C2H6N10O2 (P-1), at 1.5 GPa / HSE06+D3 / average volume per atom: 8.4 Å³ per atom; vs expt.: C2H6N10O2 (P-1) at ambient pressure: volume = 8.73 Å³/atom (153 K, diffraction)
SrTeO3 (P2_1/c) / DFT-r2SCAN / average volume per atom: 17.2 Å³ per atom; vs expt.: SrTeO3 (C2): volume = 17.89 Å³/atom (295 K, diffraction)